Calculated properties

tetragonal FePtNi6 (P4/mmm), -1% (110) biaxial strain by EAM (force field) → elastic strain energy 2.248 meV per atom, mean in-plane stress (negative in compression) -3.259 GPa
CoBr2 (P-3m1) by DFT (LDA) → maximum atom-resolved spin moment 2.390 Bohr magnetons; vs experiment: ordered moment = 2.8 μB (for Co, neutron diffraction)
K5NaS3 (P-62m) by DFT-PBE → computed band gap 1.42 eV
monoclinic ordered PbS0.25Se0.25Te0.5 (Pm) by rev-vdW-DF2 (remark: doubtful) → CBM effective mass 0.21 mₑ
orthorhombic RuCo3 (Cmmm) by DFT-PBE → density 9.854 g/cm³, avg. NN distance rNN 2.541 Å, lattice constant a 5.095 Å, cell parameter along the b axis 7.235 Å, c lattice constant 2.541 Å, average distance from the Ru site to its 12 nearest neighbors 2.549 Å
rhombohedral Zr2Ti2CN3 (R-3m), +0.75% (0001) biaxial strain by MACE-MPA-0 (machine-learned potential) → elastic strain energy 1.746 meV per atom, mean in-plane stress (negative in compression) 3.352 GPa
Mo4SSe3Te4 (P3m1), +0.8% biaxial strain in the (0001) plane by DFT (LDA) → volume per atom 22.0 A^3/atom
orthorhombic MoMn (Cmmm), uniaxial [100] strain of -0.5% by DFT-PBEsol → mean density of states in a window of roughly ±0.2 eV centred on EF 1.010 states/eV per atom, ⟨vF⟩ 4.215 10⁵ m/s, spin polarization near the Fermi level 39.32 %, maximum atom-resolved spin moment 1.518 Bohr magnetons, elastic strain energy 0.198 meV per atom, σ_uniaxial (tensile > 0) -0.929 GPa
rhombohedral MnHfO3 (R3c) by SevenNet-l3i5 (machine-learned potential) → C44 75.38 GPa, Poisson's ratio (Voigt–Reuss–Hill average) 0.319, longitudinal wave velocity of the polycrystalline aggregate 5.875 km/s, transverse sound velocity vt of the polycrystalline aggregate 3.031 km/s, Debye temperature derived from elastic moduli 437.1 K
rhombohedral Hf5CN4 (R-3m), -1.5% (0001) biaxial strain by DFT-PBE → computed band gap 0.00 eV
tetragonal CuGeO2 (P4/nmm) by DFT-PBE → mean density of states in a window of roughly ±0.2 eV centred on EF 0.299 states/eV per atom
trigonal Zr2HfO6 (P-3m1), under 5 GPa by DFT-r2SCAN → hole eff. mass (directional harmonic avg.) 0.709 mₑ
trigonal Ga2AlAs3 (P3m1) by DFT-r2SCAN → computed band gap 1.24 eV
tetragonal ordered Cs0.5Rb0.5CaI3 (P4/mmm) by DFT-PBEsol → volume per atom 45.0 A^3/atom
rhombohedral ordered NaCl0.8Br0.2 (R-3m), -1.2% (0001) biaxial strain by DFT-PBEsol → volume per atom 22.4 A^3/atom
hexagonal GaBNP (P-6m2), +2.4% (0001) biaxial strain by HSE06@PBE → computed band gap 0.66 eV
IrPtNi2Si4 (Pm), +2.4% biaxial strain in the (100) plane by DFT (LDA) → computed band gap 0.00 eV
monoclinic Ti3NiSi4 (Pm), +0.75% (001) biaxial strain by DFT-PBEsol → mean density of states in a window of roughly ±0.2 eV centred on EF 0.488 states/eV per atom, elastic strain energy 0.636 meV per atom, mean in-plane stress (negative in compression) 0.870 GPa
monoclinic HfPt2Se6 (C2/m) by PBE+D3(BJ) → lattice constant a 18.53 Å, cell parameter along the b axis 3.732 Å, c lattice constant 5.708 Å, density 8.772 g/cm³, avg. NN distance rNN 2.547 Å, angle between the a and c axes of the conventional cell 91.64 °
trigonal Hg3SeTe2 (P3m1) by PET-OMat-S+D3(BJ) (machine-learned potential) → Voigt–Reuss–Hill shear modulus 12.41 GPa, Young's modulus (Voigt–Reuss–Hill average) 33.79 GPa, C11 62.05 GPa, C12 31.10 GPa, C13 28.12 GPa, C33 67.40 GPa
BaZrO3 (Pm-3m), on the lattice of BaMoO3 by DFT-PBEsol → Poisson's ratio (Voigt–Reuss–Hill average) 0.284, longitudinal wave velocity of the polycrystalline aggregate 7.976 km/s, transverse sound velocity vt of the polycrystalline aggregate 4.381 km/s, Debye temperature derived from elastic moduli 614.6 K; vs experiment: unstrained BaZrO3 (Pm-3m): Poisson's ratio = 0.31, Debye temperature = 544 K (from elastic constants, ultrasonic pulse echo)
rhombohedral CaMn4O8 (R-3m), -0.5% (0001) biaxial strain by DFT-PBEsol → computed band gap 0.00 eV
Cd2SnSe2Te (Imm2) by DFT-PBEsol → mean density of states in a window of roughly ±0.2 eV centred on EF 0.224 states/eV per atom
cubic PTO by PBE+U → computed band gap 1.85 eV